* monoclinic Ac4SbS3 (space group #12): DFT-r2SCAN V/N 31.0 Å^3/atom
* orthorhombic cesium tantalum telluride Cs3TaTe4 (space group #62), treated as non-magnetic: r²SCAN+rVV10 V/N 46.0 Å^3/atom
* orthorhombic Li2In4AlAs3Se4 (space group #36): r²SCAN+rVV10 V/N 26.1 Å^3/atom
* monoclinic Cs4PrDy2BiS8 (space group #12): DFT-r2SCAN V/N 30.2 Å^3/atom
* tetragonal Al2GeTe (space group #115): DFT-r2SCAN V/N 26.7 Å^3/atom
* orthorhombic Ge2As2Se (space group #36): r²SCAN+rVV10 V/N 24.2 Å^3/atom
* hexagonal lead telluride PbTe (space group #194): r²SCAN+rVV10 V/N 34.4 Å^3/atom; vs experimental value: PbTe (Fm-3m): volume = 33.61 Å³/atom (298 K, diffraction)
* Hf2Co3InSn (space group R3m): DFT-r2SCAN V/N 16.7 Å^3/atom
* tetragonal lanthanum zinc gallium nitride La2ZnGaN2 (space group #99): DFT-r2SCAN V/N 18.0 Å^3/atom
* Ir2Al3 (space group P-4c2): DFT-r2SCAN V/N 15.1 Å^3/atom
* hexagonal In2GaAl2O6N (space group #186): DFT-r2SCAN V/N 11.0 Å^3/atom
* AgGeSbSe3 (space group Cc): DFT-r2SCAN V/N 26.6 Å^3/atom
* orthorhombic scandium hafnium nitride ScHfN2 (space group #59): DFT-r2SCAN V/N 11.4 Å^3/atom
* monoclinic ZrTeSe2 (space group #11): r²SCAN+rVV10 V/N 25.7 Å^3/atom
* BaSrZr2SeS5 (space group P21/m): r²SCANh V/N 24.5 Å^3/atom
* rhombohedral palladium gold hydride PdAu3H (space group #166): DFT-r2SCAN V/N 14.3 Å^3/atom
* orthorhombic hafnium tin sulfide HfSnS3 (space group #36): r²SCAN+rVV10 V/N 22.9 Å^3/atom; vs experimental value: HfSnS3 (Pnma): volume = 23.42 Å³/atom (diffraction)
* rhombohedral PbSeO3 (space group #160): r²SCAN+rVV10 V/N 16.4 Å^3/atom; vs experimental value: PbSeO3 (P21/m): volume = 15.93 Å³/atom (diffraction)
* tetragonal beryllium bromide BeBr2 (space group #137): r²SCAN+rVV10 V/N 23.7 Å^3/atom; vs experimental value: BeBr2 (Ibam): volume = 26.77 Å³/atom (diffraction)
* AgFeS2 (space group I-42d): DFT-r2SCAN V/N 20.8 Å^3/atom; vs experimental value: volume = 20.62 Å³/atom (diffraction)
* orthorhombic V3BN (space group #62): DFT-r2SCAN V/N 9.7 Å^3/atom
* cubic copper telluride Cu2Te (space group #225): DFT-r2SCAN V/N 19.1 Å^3/atom
* CaSnW2O8 (space group C2): r²SCAN+U V/N 13.7 Å^3/atom
* CuNbO3 (space group R3c): r²SCAN+U V/N 11.2 Å^3/atom; vs experimental value: CuNbO3 (C2/m): volume = 13.54 Å³/atom (diffraction)
* Mg2W3O8 (space group P63mc): r²SCAN+U V/N 11.1 Å^3/atom
* rhombohedral barium indium phosphide BaIn2P2 (space group #166): r²SCAN+rVV10 V/N 27.8 Å^3/atom; vs experimental value: BaIn2P2 (P21/m): volume = 26.92 Å³/atom (90 K, diffraction)
* MnPd4 (space group I4/m): DFT-r2SCAN V/N 14.9 Å^3/atom
* trigonal BaB3N3F2 (space group #150): r²SCAN+rVV10 V/N 12.9 Å^3/atom
* Li3Ti3VPt4In4 (space group R3m): r²SCAN+rVV10 V/N 16.4 Å^3/atom
* monoclinic SbAsSe3 (space group #14): DFT-r2SCAN V/N 29.8 Å^3/atom
* rhombohedral ordered Cd0.5Zn0.5Se0.5S0.5 (space group #160): DFT-HSE06 V/N 24.3 Å^3/atom
* Ti3SiC3 (space group P63/mmc): DFT-r2SCAN V/N 11.1 Å^3/atom